Computed values

PBE+D3(BJ) run on InGa3Te4 (P3m1), Pb substituting for Ga (site 1 of 3), 1 in 12 (remark: doubtful: the moment doesn't fit the electron count, so bands are partly filled on this k-mesh) finished: total spin moment per cell = 0.703 Bohr magnetons, max. atomic spin moment m_s = 0.052 Bohr magnetons
PBEsol run on pyrite-type osmium diselenide, Se-site Bi, 1 in 16 (remark: doubtful) finished: DOS near E_F (about ±0.4 eV) = 0.265 states/eV per atom
PBE run on AuCu3-type lanthanum tristannide finished: volume per atom = 28.0 Å³/atom [lab value: volume 27.34 Å³/atom (diffraction)]
PBE run on ScInN2 (R-3m), (10-10) surface plane, 4.7 Å film finished: E_vac − E_F = 3.60 eV